Calculated properties

rhombohedral Cl6 Cs2 In1 Li1 (space group #166) was studied in r²SCAN, where its formation energy equals -2.0 eV per atom.
Within PBE+D3(BJ), trigonal Se1 Te1 Zr1 (space group #156) is found to have a formation energy of -1.1 eV per atom.
A sheet of HfS2 (+0.75% biaxial strain in its plane) was studied in HSE06, where its ionization energy equals 7.0 eV.
t-tellurium (+2% (0001) biaxial strain) was studied in PET-MAD-S 1.6+D3(BJ) (machine-learned potential) (remark: without LO-TO splitting), where its highest zone-center phonon equals 138 cm⁻¹. Experiment gives unstrained Te (P3221) a highest zone-centre phonon of 141 cm⁻¹ (Raman at room temperature).